Computed values

| formula | space group | case | observed | theory | remark | result |
|---|---|---|---|---|---|---|
| Li4SiO4 | Cmcm, #63 | using the Li4GeO4 cell parameters | - | GGA-PBEsol | doubtful | hole eff. mass (directional harmonic avg.) 2.946 mₑ |
| GeS | P63mc | at 2 GPa | GeS (B16, Pnma) at ambient pressure: band gap 1.77 eV | HSE06 | - | computed energy gap 0.70 eV |
| Zr3GeO8 | Cm, #8 | - | Zr3GeO8 (I-42m): volume 10.91 Å³/atom (diffraction) | GGA-PBEsol | - | mean atomic volume 13.3 Å³ per atom |
| SnMgSTe | R3m, #160 | -1.5% biaxial strain parallel to (0001), zero out-of-plane strain | - | TASK | - | computed energy gap 0.64 eV |
| BeTeO4 | I-4, #82 | - | - | r²SCAN | - | incompressibility 24 GPa |
| NbN | Fm-3m | on the lattice of HfN | unstrained NbN (Fm-3m): shear modulus 165 GPa (Voigt average of elastic constants measured by neutron scattering), Young's modulus 400 GPa (sound velocity), C11 608 GPa (295 K, neutron scattering), C12 134 GPa (295 K, neutron scattering) | GGA-PBEsol | - | near-Fermi-level density of states (DOS, window half-width ≈ 0.2 eV) 0.537 states/eV per atom; Fermi velocity averaged over the Fermi surface 7.783 10⁵ m/s; G_VRH 107.5 GPa; polycrystalline Young's modulus (Hill) 280.0 GPa; C11 485.5 GPa; C12 112.0 GPa |
| orthorhombic La2Ti2O7 | Cmc21, #36 | under +2.4% shear between [010] and [100] | - | r²SCAN+SOC | - | average electron effective mass 1.57 mₑ |
| Hf2CrN3 | P-3m1 | - | - | GGA-PBE | not the ground state | computed energy gap 0.00 eV |